Simulation summary

rhombohedral PtP2 (platinum diphosphide) (space group R-3m) / HSE06+D3 / volume: 16.6 Å3/atom; vs measured: PtP2 (Pa-3): volume 15.40 Å³/atom (diffraction)
cubic Y8CP6 (space group Fm-3m) / a learned potential, at 300 K with vibrations, on a structure that the potential relaxed and DFT didn't / vibrationally corrected equilibrium volume at 300 K (machine learning interatomic potential): 23.28 Å3/atom
tetragonal LiSiBS4 (space group I-4) / r²SCAN / ρ: 2.31 g/cm3 / ΔE vs. competing phases: 17 meV per atom / cohesive energy: 4.31 eV per atom
Sc3TiN4 (space group Cmmm) / r²SCAN / rms Fermi velocity: 7.36 10⁵ m/s / a-axis plasma energy ħω_p: 4.71 eV / unscreened plasma frequency along b: 4.68 eV / plasma energy along the c direction: 4.89 eV
monoclinic TiTaO4 (space group P21/c), u: 5.0, double counting: following, bands: r2scan, kelvin: 600, wavelength: 5000 / r2SCAN+DMFT at 600 K with U = 5 eV and no U on the anions / R(5000 nm) from DMFT: 23 % / α(5000 nm) from DMFT: 0.0 per μm / E(α = 5 μm⁻¹) in DMFT (insulator): 1.0 eV / solar-weighted absorptance of the 200-nm-thick insulator film from dynamical mean-field theory: 57 %
La3Ru8B6 (space group Fmmm) / r²SCAN / magnetic moment: 0.00 μ_B/atom
rhombohedral PbSn3O8(02-21) slab (space group R-3) / r2SCAN+rVV10 / ionization potential (IP): 7.80 eV
tetragonal IrPtSi (space group P4/nmm) / r²SCAN / incompressibility: 252 GPa
triclinic Ni9O14 (space group P-1) / r2SCAN+U / ΔH_f: -0.91 eV per atom
rhombohedral Pd2CuSn4 (space group R-3m) / r²SCAN / volume: 20.8 Å3/atom
rhombohedral Cu13Mg6Co3InSb3O26 (space group R3) / r2SCAN+U / calculated direct gap E_g^dir: 1.23 eV
Hg3TeI4 (space group Cc) / r2SCAN+rVV10 / volume: 38.0 Å3/atom
Ba2NdFeO6 (space group Fm-3m) / r2SCAN+U / rigidity modulus: 69 GPa / elastic modulus (E): 178 GPa
orthorhombic LaScO3 (space group Pnma) / HSE / calculated VBM–CBM gap: 5.87 eV; vs measured: band gap 6.0 eV (onset of optical conductivity)
CuFeSeS (space group Pmm2) / r²SCAN / ρ: 4.92 g/cm3 / ΔE vs. competing phases: 19 meV per atom / cohesive energy: 3.96 eV per atom
tetragonal ZnSc6N4(112) slab (space group I4/mmm) / r²SCAN / specific surface energy: 1.38 J/m²
rhombohedral Th2Ni2InBi (space group R3m) / r²SCAN / incompressibility: 96 GPa
monoclinic Rb3ReO5(101) slab (space group P21/c) / r²SCAN / specific surface energy: 0.23 J/m²
trigonal ZnGa4Se5 (space group P3m1) / HSE06+D3 / calculated VBM–CBM gap: 1.12 eV
monoclinic As4S3 (tetraarsenic trisulfide) (space group P21/m), carriers: holes / PBEsol, with HSE06's band energies / full-matrix-element hole mobility along the axis where it is largest: 16 cm²/Vs / hole weighted mobility μ_w (mobility × DOS mass^(3/2)): 55 cm²/Vs / hole transport relaxation time τ_h: 10 fs / p-type Seebeck coefficient magnitude predicted by that model for 10¹⁸ carriers/cm³: 550 μV K⁻¹ / acoustic-phonon contribution to the hole resistivity, to the nearest 5%: 15 % / hole DOS effective mass from the HSE06 band structure: 2.93 m_e
cubic CaMg (space group Pm-3m) / GGA-PBEsol / rigidity modulus: 13 GPa / elastic modulus (E): 34 GPa
tetragonal Sr5Bi2O2 (space group P4/mmm), temperature: 300 / HSE / κ_L along the highest-κ_L direction (BTE, HSE06, 300 K): 2.05 W/(m·K) / average isotopically pure lattice thermal conductivity at 300 K (BTE, HSE06): 1.97 W/(m·K) / proportion of heat-carrying phonon scattering due to 4-phonon interactions at 300 K (Peierls-Boltzmann equation, HSE06 hybrid functional): 10.0 % / HSE06 BTE mean free path Λ_50 at 50% thermal conductivity accumulation at 300 K: 11.1 nm / a-axis lattice thermal conductivity at 300 K (BTE, HSE06): 2.05 W/(m·K) / phononic thermal conductivity κ_ph parallel to the crystallographic b axis at 300 K from the BTE at the HSE06 level: 2.05 W/(m·K)
rhombohedral BiCuTe2 (space group R3m) / HSE / ΔH_f: -0.20 eV per atom; vs measured: BiCuTe2 (phase not stated): formation enthalpy -61.3 kJ/mol (298 K, EMF)
orthorhombic MnPd5 (space group Cmmm) / r²SCAN (remark: the magnetic order is undecided) / magnetic moment: 0.92 μ_B/atom